NaCl-type ThGe: calculated and measured properties

Density. Calculations give 9.04 g/cm³ with r²SCAN+rVV10, 8.97 g/cm³ with r²SCANh, 8.99 g/cm³ with DFT (PBE), 9.31 g/cm³ with DFT (PBEsol) and 8.95 g/cm³ with r2SCAN meta-GGA. Experiment gives 9.17 g/cm³ (theoretical) and 9.15 g/cm³ (NaCl type, pycnometry).

Lattice constant a. Calculations give 6.09 Å with r2SCAN meta-GGA. In the lab it is 6.053 Å (diffraction) and 6.033 Å (NaCl type, x-ray diffraction).

Volume. Calculations give 28.21 Å³/atom with r²SCANh, 27.17 Å³/atom with DFT (PBEsol), 28.27 Å³/atom with r2SCAN meta-GGA, 28.15 Å³/atom with DFT (PBE) and 27.97 Å³/atom with r²SCAN+rVV10. In the lab it is 27.45 Å³/atom (diffraction), 27.72 Å³/atom (diffraction) and 27.63 Å³/atom (diffraction).